First-principles data

Within PBE, Ni8Zn5B4 (Cmmm) is found to have a net moment of 0.0 μB/atom.
Pb2CdH6 (I4/mmm) was studied in rev-vdW-DF2, where its volume equals 13 Å³/atom.
Within PBEsol, a two-dimensional structure of Ge2Bi3SbTe8 (under an in-plane biaxial strain of +3%) is found to have an energy relative to the unstrained cell of 12.39 meV/atom and a mean in-plane stress, positive in tension of 2.805 N/m.
Within SevenNet-l3i5 (machine-learned potential), CSiO4 (Cmmm) is found to have a volume of 8 Å³/atom.
Within rev-vdW-DF2, CoZrH3 (Cmcm) is found to have a density of states within about 0.2 eV of the Fermi level of 0.467 states/eV per atom and a spin polarisation near the Fermi level of 1.75 %.
Within r2SCAN, HfMoN (I-4m2) is found to have a density of 11.96 g/cm³, a mean distance to the nearest neighbour of 2.164 Å, a lattice constant a of 4.417 Å, a lattice constant c of 8.213 Å and a mean distance from the Hf site to its 3 nearest neighbours of 2.200 Å.
Within r2SCAN, Ba4Zr3SnO12 (P4/mmm) ((001) in-plane biaxial strain of -1%) is found to have a lowest optical phonon at the zone centre (negative if imaginary) of 64.64 cm⁻¹.
Within PET-OMat-S (machine-learned potential), Pd3Au3Sn2 (Amm2) is found to have an energy of formation of -0.3 eV/atom.
ordered Sr0.5Ca0.5SnO3 (Imm2) was studied in LDA, where its lattice constant a equals 5.636 Å, its lattice constant b equals 7.910 Å, its lattice constant c equals 5.646 Å, its density equals 6.085 g/cm³ and its mean distance to the nearest neighbour equals 2.109 Å.
Within SevenNet-l3i5 (machine-learned potential), ZnAl2O4 spinel (Fd-3m) (+1.5% uniaxial strain along [111]) is found to have a volume of 10 Å³/atom. Measurements on unstrained ZnAl2O4 (Fd-3m) find a volume of 9.44 Å³/atom (diffraction).
barium hydride iodide (P4/nmm) (shear strain of +2.25% between the [100] and [001] directions) was studied in HSE06, where its calculated smallest direct gap equals 3.818 eV.
Pt3Ag2Cu7 (P-4m2) was studied in PBEsol, where its volume equals 13 Å³/atom.